α-Mg, initially HCP by PET-OMat-S (machine-learned potential) → incompressibility 31 GPa [experimental value: bulk modulus 34.6 GPa (single crystal, from single-crystal elastic constants)]
Sb (Im-3m) by PBE+D3(BJ) → incompressibility 66 GPa [experimental value: Sb (R-3m): bulk modulus 39.7 GPa]
Cd2STe (R3m) by Stillinger-Weber (force field) → incompressibility 49 GPa
ordered Sc0.5Al0.5N (R-3m) by DFT (LDA) → incompressibility 243 GPa
ThBiSe (P4/nmm) by SevenNet-l3i5 (machine-learned potential) → incompressibility 73 GPa
delta-H4NBr by revPBE → incompressibility 16 GPa [experimental value: H4NBr (cubic, Pm-3m): bulk modulus 17.3 GPa (single crystal, 298 K)]
L12 Cu3Ag (Pm-3m) by AM05 → incompressibility 159 GPa
Ga2AlSb3 (P3m1) by DFT (LDA) → incompressibility 56 GPa
Ba2TiZrO6 (P4/mmm) by DFT (r2SCAN) → incompressibility 169 GPa
Ta (Im-3m) by DFT (PBEsol) → incompressibility 212 GPa [experimental value: bulk modulus 197 GPa (polycrystal, 293 K)]
Al2NP (R3m) by r²SCAN+D3(BJ)-ATM → incompressibility 125 GPa
kappa-Fe3AlC (Pm-3m) by PET-OMat-S (machine-learned potential) → incompressibility 217 GPa
In6P5As (P3m1) by GFN1-xTB (tight binding) → incompressibility 65 GPa
L12 MnZn3 (Pm-3m) by SevenNet-l3i5 (machine-learned potential) (remark: not the ground state) → incompressibility 101 GPa
ordered Cd0.5Zn0.5Se (I-42d) by DFT (r2SCAN) → incompressibility 59 GPa
SnTiO3 (Imma) by DFT (PBE) → incompressibility 154 GPa [experimental value: SnTiO3 (R-3): bulk modulus 23 GPa (synchrotron powder diffraction in a diamond anvil cell to 19 GPa)]
ordered Cd0.5Hg0.5S (P3m1) by SevenNet-0 (machine-learned potential) → incompressibility 50 GPa
Co2PdNi (P-6m2) by MACE-MPA-0 (machine-learned potential) → incompressibility 204 GPa
CuBSe2 (P3m1) by PET-OMAD-S (machine-learned potential) → incompressibility 86 GPa
CdHg2ZnTe4 (Pmm2) by MACE-MPA-0+D3(BJ) (machine-learned potential) → incompressibility 42 GPa
WTe2 (Pa-3) by rVV10 → incompressibility 95 GPa
CaGeP2 (P3m1) by PET-OMat-S (machine-learned potential) → incompressibility 39 GPa
zincblende Si0.5Ge0.5 by DFT (PBEsol) → incompressibility 81 GPa
In3Sb2As (I-4m2) by PET-OMAD-S (machine-learned potential) → incompressibility 46 GPa
HfSiSe (P4/nmm) by PET-MAD-S 1.6+D3(BJ) (machine-learned potential) → incompressibility 101 GPa
ordered SnS0.5Se1.5 (P3m1) by PBE+D3(BJ) → incompressibility 35 GPa
ZnTe by WC → incompressibility 51 GPa [experimental value: bulk modulus 50.9 GPa]
Cd2PI (R3m) by PET-OMat-S+D3(BJ) (machine-learned potential) → incompressibility 29 GPa
fcc Co by DFT (r2SCAN) → incompressibility 207 GPa [experimental value: bulk modulus 182 GPa (300 K)]
NiO (R-3m) by WC → incompressibility 217 GPa [experimental value: bulk modulus 173.3 GPa (trigonal, single crystal, 296 K, adiabatic, Hill average, ultrasonic pulse)]
HfSSe (P2/m) by PET-MAD-S 1.6+D3(BJ) (machine-learned potential) → incompressibility 33 GPa
Fe2CoPd2 (I4mm) by PET-OMat-S (machine-learned potential) → incompressibility 156 GPa